Computed values

formula & symmetry & measured & method & remark & atomic volume [A^3/atom] \\
\hline
magnesium telluride & F-43m, cubic & MgTe (P63mc): volume = 33.00 Å³/atom (diffraction) & DFT (PBEsol) & - & 33.4 \\
CsAgSiC & Ama2, orthorhombic & - & MACE-MPA-0 (machine-learned potential) & - & 35.8 \\
CaIr2O6 & P-31m, trigonal & - & MACE-MPA-0 (machine-learned potential) & - & 13.6 \\
CdGe2I6 & C2/m, monoclinic & - & DFT-LDA & - & 33.5 \\
BaSrMo2O8 & Pm & - & r2SCAN meta-GGA & - & 16.4 \\
AuGaSTe & I2_12_12_1, orthorhombic & - & HISS & - & 25.3 \\
HfZrO4 & P-4m2 & - & DFT-LDA & - & 10.7 \\
Al2SSe2 & C2/m, monoclinic & - & rev-vdW-DF2 & - & 22.8 \\
MoCoAl5 & P4/mmm, tetragonal & - & DFT (PBEsol) & - & 14.7 \\
ScZr3N4 & Cmmm, orthorhombic & - & DFT (PBEsol) & - & 11.6 \\
LaCuNiP2 & I-4m2, tetragonal & - & HSE06 hybrid DFT & doubtful: it relaxed to a cell whose proportions differ from the given one's by over 8% & 15.7 \\
YZn3Ga4 & P4/mmm, tetragonal & - & r2SCAN meta-GGA & - & 17.9 \\